compound & space group & case & functional & result & observed \\
\hline
monoclinic Zn₂V₄O₉ & C2/c, no. 15 & - & r²SCAN+U & incompressibility 99 GPa & - \\
2H-GaAs (101̄0) & - & - & r2SCAN meta-GGA & E_vac − E_VBM 5.1 eV & GaAs (F-43m): ionisation energy 5.56 eV \\
orthorhombic TbFeAl₄ & Cmcm, no. 63 & no spin & r2SCAN meta-GGA & density 5.22 g/cm^3; DOS at the Fermi level 0.573 per eV per atom & - \\
BeTe & F-43m & - & r²SCAN+rVV10 & incompressibility 61 GPa & bulk modulus 66.8 GPa (zinc blende (B3), powder, 300 K) \\